Formula, Space group, Functional, Remark, Result, measured
MnSnO3, R3c, MACE-MPA-0 (machine-learned potential), not the ground state, Hill-averaged shear modulus GH 66.79 GPa; VRH-averaged elastic modulus E 177.2 GPa; elastic modulus C11 283.9 GPa; elastic modulus C12 145.2 GPa; elastic modulus C13 119.2 GPa; elastic modulus C33 216.0 GPa, -
Cu4 P10 Pb1, R3m, MACE-MPA-0 (machine-learned potential), -, Hill-averaged shear modulus GH 26.36 GPa; VRH-averaged elastic modulus E 71.36 GPa; elastic modulus C11 113.6 GPa; elastic modulus C12 60.87 GPa; elastic modulus C13 59.59 GPa; elastic modulus C33 149.0 GPa, -
zinc-blende BP, F-43m, PET-OMat-S+D3(BJ) (machine-learned potential), -, Hill-averaged shear modulus GH 155.4 GPa; VRH-averaged elastic modulus E 352.5 GPa; elastic modulus C11 330.0 GPa; elastic modulus C12 75.70 GPa; elastic modulus C44 177.7 GPa; Voigt-Reuss-Hill Poisson ratio ν_VRH 0.134, "shear modulus = 136 GPa, Young's modulus = 324 GPa, C11 = 315 GPa (293 K), C12 = 100 GPa (zincblende, 298 K, Brillouin scattering), C44 = 160 GPa (293 K), Poisson's ratio = 0.15 (polycrystal, derived from nanoindentation modulus and X-ray bulk modulus)"
Nb1 Ru2 Ti1, Fm-3m, PET-MAD-S 1.6 (machine-learned potential), -, Hill-averaged shear modulus GH 88.50 GPa; VRH-averaged elastic modulus E 226.1 GPa; elastic modulus C11 312.2 GPa; elastic modulus C12 97.74 GPa; elastic modulus C44 77.82 GPa; Voigt-Reuss-Hill Poisson ratio ν_VRH 0.277, -
Mo1 N8 Ti7, P2/m, GFN1-xTB (tight binding), -, Hill-averaged shear modulus GH 69.62 GPa; VRH-averaged elastic modulus E 186.4 GPa, -
S1 Se5 Sn6, P2/m, SevenNet-l3i5 (machine-learned potential), -, Hill-averaged shear modulus GH 21.53 GPa; VRH-averaged elastic modulus E 56.45 GPa; Voigt-Reuss-Hill Poisson ratio ν_VRH 0.311; longitudinal wave velocity of the polycrystalline aggregate 3.686 km/s; shear sound speed (polycrystalline) 1.931 km/s; Debye temperature (elastic) 213.6 K, -
ordered InP0.5Sb0.5, R3m, PET-MAD-S 1.6+D3(BJ) (machine-learned potential), -, Hill-averaged shear modulus GH 23.74 GPa; VRH-averaged elastic modulus E 62.09 GPa; elastic modulus C11 88.60 GPa; elastic modulus C12 36.80 GPa; elastic modulus C13 32.92 GPa; elastic modulus C33 102.2 GPa, -
Hf2 O6 Pb1 Sr1, P4/mmm, SevenNet-l3i5 (machine-learned potential), -, Hill-averaged shear modulus GH 87.56 GPa; VRH-averaged elastic modulus E 223.1 GPa; elastic modulus C11 326.8 GPa; elastic modulus C12 82.63 GPa; elastic modulus C13 83.67 GPa; elastic modulus C33 326.8 GPa, -
S2 Se1 Sn3, P-3m1, PBEsol, -, Hill-averaged shear modulus GH 30.53 GPa; VRH-averaged elastic modulus E 78.05 GPa; elastic modulus C11 98.47 GPa; elastic modulus C12 30.34 GPa; elastic modulus C13 47.56 GPa; elastic modulus C33 79.61 GPa, -
simple cubic arsenic, -, PET-MAD-S 1.6 (machine-learned potential), -, Hill-averaged shear modulus GH 27.76 GPa; VRH-averaged elastic modulus E 73.88 GPa; elastic modulus C11 159.0 GPa; elastic modulus C12 29.65 GPa; elastic modulus C44 14.45 GPa; Voigt-Reuss-Hill Poisson ratio ν_VRH 0.331, As (R-3m): Young's modulus = 75.8 GPa
Ir1 Pt1 Si2, Pmn21, MACE-MPA-0 (machine-learned potential), -, Hill-averaged shear modulus GH 88.92 GPa; VRH-averaged elastic modulus E 234.2 GPa, -
zinc-blende gallium(III) arsenide, -, r2SCAN, -, Hill-averaged shear modulus GH 46.11 GPa; VRH-averaged elastic modulus E 114.2 GPa; elastic modulus C11 116.0 GPa; elastic modulus C12 50.83 GPa; elastic modulus C44 58.21 GPa, "shear modulus = 46.6 GPa, Young's modulus = 116 GPa, C11 = 118.8 GPa (single crystal, 293 K, ultrasonic), C12 = 53.76 GPa (300 K), C44 = 59.44 GPa (zincblende, single crystal, 298 K, adiabatic)"